DFT (r2SCAN) run on cubic K2SnCl6 [Fm-3m], -1% uniaxial strain along [111] finished: volume = 27.6 Å³/atom; vs measured: unstrained K2SnCl6 (Fm-3m): volume 27.64 Å³/atom (diffraction)
MACE-MPA-0 (machine-learned potential) run on orthorhombic PtSi [Pnma], -0.75% biaxial strain in the (010) plane finished: volume = 15.1 Å³/atom; vs measured: unstrained PtSi (Pnma): volume 14.95 Å³/atom (diffraction)
DFT (PBEsol) run on Hg5SeTe4 [R3m] finished: volume = 33.6 Å³/atom
DFT (PBE) run on magnesium orthosilicate [No. 164] finished: volume = 10.8 Å³/atom; vs measured: Mg2SiO4 (Pnma): volume 10.37 Å³/atom (295 K, diffraction)
PW91 run on Pd6Si2Ge [P3] (remark: doubtful: it includes the strain energy of another functional's geometry) finished: energy relative to the P-6 order = 17.67 meV/atom
DFT (LDA) run on 1T-TiSe2 [P-3m1], +2% biaxial strain in the (0001) plane, other dimensions held finished: lowest optical phonon at the zone centre (negative if imaginary) = 140.8 cm⁻¹
DFT (LDA) run on SnVS4, free-standing 2D crystal finished: net moment = 0.02 μB/atom
SevenNet-0 (machine-learned potential) run on HfPbLa2O6 [No. 148] finished: volume = 16.5 Å³/atom
rev-vdW-DF2 run on WVSSe3 [No. 156], on the lattice of NbWSSe3 finished: net moment = 0.13 μB/atom
hybrid DFT (HSE06) run on GaAlAsSb [P3m1] finished: calculated smallest direct gap = 0.845 eV
DFT (r2SCAN) run on BAs [F-43m], on the lattice of BP finished: static permittivity = 9.1
GFN1-xTB (tight binding) run on carbon [No. 69] finished: lowest optical phonon at the zone centre (negative if imaginary) = 764.1 cm⁻¹
DFT (r2SCAN) run on B2 NiGa [Pm-3m] finished: density of states within about 0.2 eV of the Fermi level = 0.408 states/eV per atom, mean Fermi velocity = 7.323 10⁵ m/s, shear modulus (Hill average) = 49.68 GPa, Young's modulus (Hill average) = 136.2 GPa, elastic constant C11 = 198.7 GPa, elastic constant C12 = 163.6 GPa
PBE+D3(BJ) run on rhombohedral arsenic triiodide [No. 148], on the lattice of SbI3 finished: mean distance to the nearest neighbour = 2.784 Å, mean distance from the As site to its 6 nearest neighbours = 2.913 Å
DFT (r2SCAN) run on TaPb2FeO6 [No. 12] finished: mean distance from the Fe site to its 6 nearest neighbours = 2.031 Å
DFT (PBE) run on HfTi3Si4 [Pmm2] finished: volume = 15.4 Å³/atom
DFT (PBEsol) run on AlScLuYO6 [No. 146] finished: volume = 11.9 Å³/atom
SevenNet-0+D3(BJ) (machine-learned potential) run on HfWSi2O8 [No. 44] finished: lowest optical phonon at the zone centre (negative if imaginary) = -108.0 cm⁻¹
PET-OMat-S (machine-learned potential) run on zinc silicate phase II, -0.75% biaxial strain in the (001) plane finished: energy relative to the unstrained cell = 0.541 meV/atom, mean in-plane stress, positive in tension = -0.950 GPa
DFT (PBEsol) run on Sn3S2Se4, free-standing 2D crystal finished: hole mass (harmonic mean over directions) = 0.403 m_e
DFT (PBEsol) run on VCrLa2O6 [No. 148] (remark: not the ground state) finished: net moment = 0.50 μB/atom
DFT (LDA) run on ruthenium finished: volume = 13.2 Å³/atom; vs measured: volume 13.57 Å³/atom (diffraction)
DFT (PBEsol) run on baddeleyite titanium dioxide finished: calculated smallest direct gap = 2.313 eV; vs measured: TiO2 (anatase, I41/amd): smallest direct gap 3.98 eV (experiment quoted from earlier work)
HSE06@PBE run on Zr2HfPb3S9 [No. 156] finished: calculated smallest direct gap = 1.960 eV